Calculated properties

With PET-OMAD-S (machine-learned potential), we obtain for tetragonal ZrHg2Sb in I-4m2, no. 119 a volume of 22 Å3/atom.
With DFT-PBEsol, we obtain for tetragonal K2CdCl2Br2 in I4/mmm, no. 139 a volume of 31 Å3/atom.
With PET-OMat-S (machine-learned potential), we obtain for CoSb2-type IrN2 (+0.5% uniaxial deformation along [010]) a volume of 9 Å3/atom.
Calculations on Y3Sc3B2N8 in R3m with DFT-r2SCAN yield a volume of 11 Å3/atom.
With DFT-PBEsol, we obtain for hexagonal Ni7Ge in P-6m2, no. 187 (+3.6% equibiaxial strain in (0001)) a volume of 11 Å3/atom.
With DFT-PBEsol, we obtain for monoclinic SnMnO4 in P21/c, no. 14 a volume of 11 Å3/atom.
With rVV10, we obtain for triclinic C16H24B2P2 in P-1, no. 2 (at 1 GPa) a volume of 9 Å3/atom. As measured, C16H24B2P2 (P-1) at ambient pressure has a volume of 9.55 Å³/atom (99 K, diffraction).
With PET-OMat-S (machine-learned potential), we obtain for orthorhombic PtCo5Al6 in Cmmm, no. 65 a volume of 12 Å3/atom.
Calculations on orthorhombic NaBBr4 in Cmcm, no. 63 with DFT (LDA) yield a volume of 27 Å3/atom.
Calculations on tetragonal CoFe6Ni7 in P4/mmm, no. 123 (at 1.5 GPa) with PET-OMat-S (machine-learned potential) yield a volume of 11 Å3/atom.
With DFT-r2SCAN, we obtain for monoclinic CaGe4O9 in C2, no. 5 (-1% equibiaxial strain in (010)) a volume of 12 Å3/atom.
With DFT-PBEsol, we obtain for orthorhombic ZrPdSb in Pnma, no. 62 a volume of 19 Å3/atom. When ZrPdSb (Pnma) is measured, the volume is 19.17 Å³/atom (diffraction).